DFT results

1. ordered SnS0.25Se0.75 (Pm): rVV10 (remark: doubtful: the k-mesh, or the interpolation on it, may be too coarse) volume 27.8 Å³ per atom
2. LaPt3B (P6/mmm), -1.6% biaxial strain in the (0001) plane: DFT (PBE) volume 17.3 Å³ per atom
3. CaFe2P2 (I4/mmm): DFT (PBEsol) volume 13.9 Å³ per atom [experiment: volume = 14.84 Å³/atom (diffraction)]
4. Y2InN3 (Immm): PET-MAD-S 1.6 (machine-learned potential) volume 14.0 Å³ per atom
5. Li2Sn2O5 (Ccc2), +0.5% uniaxial strain along [010]: DFT (PBEsol) volume 15.1 Å³ per atom
6. Al8P3As2Sb3 (P3m1): DFT (PBE) volume 24.8 Å³ per atom
7. Mo6SbS8 (R-3), +3% biaxial strain in the (0001) plane: DFT (LDA) volume 18.2 Å³ per atom
8. vacancy-ordered double perovskite Rb2TiCl6 (Fm-3m): MACE-MPA-0 (machine-learned potential) volume 30.2 Å³ per atom [experiment: volume = 27.13 Å³/atom (diffraction)]
9. tetragonal BaTiO3, +1% biaxial strain in the (100) plane: r2SCAN+SOC volume 13.1 Å³ per atom [experiment: unstrained BaTiO3 (P4mm): volume = 12.86 Å³/atom (diffraction)]
10. Heusler AlTaRu2: PET-OMAD-S (machine-learned potential) volume 14.3 Å³ per atom
11. pyrochlore Y2Hf2O7 (Fd-3m): SevenNet-0 (machine-learned potential) volume 13.2 Å³ per atom
12. AuAg (P4/mmm): EAM (force field) volume 16.8 Å³ per atom